Calculated properties

formula	symmetry	system	functional	remark	result	measured
CaSrNI	R-3m	-	SCAN+rVV10	doubtful	hole mass (harmonic mean over directions) 3.410 m_e	-
K	Im-3m	(001) in-plane biaxial strain of +2%, no out-of-plane cell relaxation	r2SCAN+rVV10	-	density of states within about 0.2 eV of the Fermi level 0.712 states/eV per atom; mean Fermi velocity 8.884 10⁵ m/s; energy relative to the unstrained cell 1.315 meV/atom; mean in-plane stress, positive in tension 0.142 GPa	-
Zn<sub>3</sub>MnSe<sub>4</sub>	P-42m	-	MACE-MPA-0 (machine-learned potential)	-	formation energy -0.65 eV per atom	-
Al<sub>5</sub>In<sub>2</sub>As<sub>5</sub>P<sub>2</sub>	R3m	-	PET-MAD-S 1.6 (machine-learned potential)	-	formation energy -0.54 eV per atom	-
Ba2SrHf2O7	I4/mmm	-	MS2	doubtful: it includes the strain energy of another functional's geometry	formation energy -3.43 eV per atom	-
AlInSc<sub>2</sub>N<sub>4</sub>	R3m	+0.75% biaxial strain parallel to (0001)	DFT (r2SCAN)	-	theoretical smallest direct gap 2.069 eV	-
Au<sub>2</sub>ZrHf	Pmmm	-	HISS	-	volume 19.4 Å³ per atom	-
TaSnTiS<sub>6</sub>	P3m1	-	rVV10	without LO-TO splitting	highest zone-center phonon 363 cm⁻¹	-
InCd<sub>2</sub>AgS<sub>4</sub>	I-42m	under 1.5 GPa	PBE0	-	lowest optical phonon at the zone centre (negative if imaginary) 44.61 cm⁻¹	-
La3YNi4	Cm	-	LAK	-	density of states within about 0.4 eV of the Fermi level 0.771 states/eV per atom	-
ZnPdHfSi<sub>2</sub>	I-4m2	-	PET-OMat-S (machine-learned potential)	-	shear modulus (Hill average) 50.78 GPa; Young's modulus (Hill average) 136.5 GPa; elastic constant C11 202.5 GPa; elastic constant C12 119.8 GPa; elastic constant C13 112.5 GPa; elastic constant C33 215.0 GPa	-
AlN	P42/mnm	-	DD-RSH-CAM	-	theoretical smallest direct gap 6.039 eV	AlN (F-43m): smallest direct gap 5.93 eV (film, spectroscopic ellipsometry)